First-principles data

- ordered InGa₀.₅Al₀.₅O₃ (space group Cm): DFT-PBE volume 12 A^3/atom
- breithauptite (NiSb) (space group P6₃/mmc), uniaxial [0001] strain of +2%: LAK volume 18 A^3/atom [lab value: unstrained NiSb (P63/mmc): volume = 17.28 Å³/atom (diffraction)]
- MoGeSi (space group P4/mmm): DFT-PBE volume 14 A^3/atom
- Cs2AgAlI6 (space group P4/mmm): DFT-PBE volume 42 A^3/atom
- TiPdSi₂ (space group Pmc2₁), uniaxial [001] strain of -3.6%: DFT-PBEsol volume 14 A^3/atom
- ordered Mg₀.₂₅Zn₀.₇₅S (space group Pm-3m): DFT (LDA) volume 16 A^3/atom
- ScAsSe₂Te₂ (space group P-6m2): rev-vdW-DF2 volume 27 A^3/atom
- NiCoAl (space group F-43m), -1.5% equibiaxial strain in (001): PET-OMat-S (machine-learned potential) volume 13 A^3/atom